Computed values

As measured, TiSe2 (P-3m1) has a volume of 21.60 Å³/atom (diffraction). 1T-TiSe2 [P-3m1] was studied in rev-vdW-DF2, where its V/N equals 21.4 Å³ per atom.
Within rev-vdW-DF2, AsI3 [R-3] (-0.8% uniaxial strain parallel to [1-100]) (remark: doubtful) is found to have a mh* (harmonic average over directions) of 0.858 m0.